Computed values

1. tetragonal Ca2ZnAuN (space group P4/mmm, no. 123): DFT-PBEsol lowest optical phonon at the zone centre (negative if imaginary) 42.47 cm⁻¹
2. triclinic CuNb2S6 (space group P-1, no. 2): DFT-PBEsol bulk modulus 48 GPa
3. monoclinic LaPdGa (space group C2/m, no. 12): DFT-PBEsol bulk modulus 86 GPa
4. orthorhombic ordered In0.5Ga0.5P (space group Cmmm, no. 65): r2SCAN+D3(BJ) (remark: without LO-TO splitting) top optical phonon 386 cm-1; vs experiment: In0.5Ga0.5P (alloy, F-43m): highest zone-centre phonon 372 cm⁻¹ (infrared transmission)